monoclinic Mg2Hf2VN5 (C2/m) / r2SCAN meta-GGA / cell volume per atom 10.7 A^3/atom
hexagonal AlC (P63/mmc) / r2SCAN+rVV10 / total magnetic moment per atom 0.00 μB per atom
Ba5B29O4 (P21/c) / r2SCAN meta-GGA / cell volume per atom 10.8 A^3/atom
rhombohedral GeIrO3 (R-3) / r2SCAN meta-GGA (remark: the magnetic order is undecided) / total magnetic moment per atom 0.20 μB per atom
orthorhombic BaSrTiF6 (Aea2) / r2SCAN+U (remark: the magnetic order is undecided) / total magnetic moment per atom 0.22 μB per atom
monoclinic CuZnCoFeS4 (Pc) / r2SCAN+rVV10 / total magnetic moment per atom 0.25 μB per atom
monoclinic Mg2NbN3 (C2/m) / HSE06 hybrid DFT / theoretical bandgap energy 1.78 eV
rhombohedral ZrTi2NbVN5 (R3m), NM calculation / r2SCAN meta-GGA / elastic shear modulus 136 GPa / Young's modulus 353 GPa
orthorhombic NaMn3CrSe5 (Ama2) / a study of an altermagnet's splitting in HSE06 (with r2SCAN's k-mesh correction) (remark: from a coarse k-mesh) / average altermagnetic splitting ⟨ΔE⟩ from HSE06 0.088 eV
Hf2MoO7 (P-1) / r2SCAN+rVV10 / cell volume per atom 11.8 A^3/atom
tetragonal BaZnO (I4/mmm) / r2SCAN meta-GGA / theoretical bandgap energy 0.00 eV
SmCrCoSi2 (P4/nmm) / r2SCAN meta-GGA / mass per unit volume 6.55 g/cm3 / energy above the convex hull of competing phases 12 meV atom⁻¹ / electronic DOS g(EF) 0.35 per eV per atom
NiPd5 (P-6m2) / r2SCAN meta-GGA (remark: the magnetic order is undecided) / total magnetic moment per atom 0.47 μB per atom
monoclinic BaCuZnF7 (P21/m) / r2SCAN meta-GGA / cell volume per atom 13.2 A^3/atom
ZrSi6 (Cmcm) / r2SCAN meta-GGA / cell volume per atom 19.4 A^3/atom
hexagonal ZrN (P63/mmc), NM calculation / r2SCAN meta-GGA / cell volume per atom 12.1 A^3/atom; vs measured: ZrN (Fm-3m): volume 11.99 Å³/atom (diffraction)